Simulation summary

Experimentally, Fe3Sn2 (R-3m) has an ordered moment of 2.1 μB (single crystal, for Fe, 5 K, saturation magnetization per Fe) and a net moment of 1.26 μB/atom (roughly, at 5 K, by magnetometry, on a single crystal). kagome Fe₃Sn₂ (No. 166) was studied in DFT-r2SCAN, where its largest atomic moment equals 2.64 μB, its magnetisation equals 1.04 T, its size of the spin polarisation at Fermi level equals 23 % and its lead of parallel spins over the best other order equals 10 meV per magnetic atom.
Co₆TeY₁₂ (No. 204) was studied in DFT-r2SCAN, where its largest atomic moment equals 0.96 μB, its magnetisation equals 0.05 T, its size of the spin polarisation at Fermi level equals 56 % and its lead of parallel spins over the best other order equals 6 meV per magnetic atom.